Calculated properties

r²SCAN gives tetragonal NaHf4IrBi2 (space group No. 140) a computed bandgap of 0.00 eV.

HSE06 gives orthorhombic Li4TiS4 (space group No. 23) a computed bandgap of 2.06 eV.

an optimally tuned hybrid with spin-orbit coupling predicts that NaInSi2O6 clinopyroxene has a computed bandgap of 7.32 eV.

HSE06 gives rhombohedral RbSbF6 (rubidium hexafluoroantimonate) (space group No. 148) a computed bandgap of 7.76 eV.

DD-r2SCANH gives calcite-type ScBO3 (space group R-3c) a computed bandgap of 7.77 eV.

In experiments on Ca3V2O8 (R3c), the optical gap is 3.55 eV (powder, UV-vis diffuse reflectance onset). r²SCAN predicts that Ca3V2O8 (space group C2/c) has a computed bandgap of 3.91 eV.

Experimentally, MgTe (phase not stated) has a band gap of 3.49 eV. HSE06 predicts that NiAs-type magnesium telluride (space group No. 194) has a computed bandgap of 1.50 eV.

Measurements on HgGa2S4 (I-4) find a band gap of 3.0 eV (extrapolated to 0 K, by photoluminescence excitation, on a single crystal). DD-r2SCANH with spin-orbit coupling predicts that defect chalcopyrite mercury thiogallate has a computed bandgap of 3.05 eV.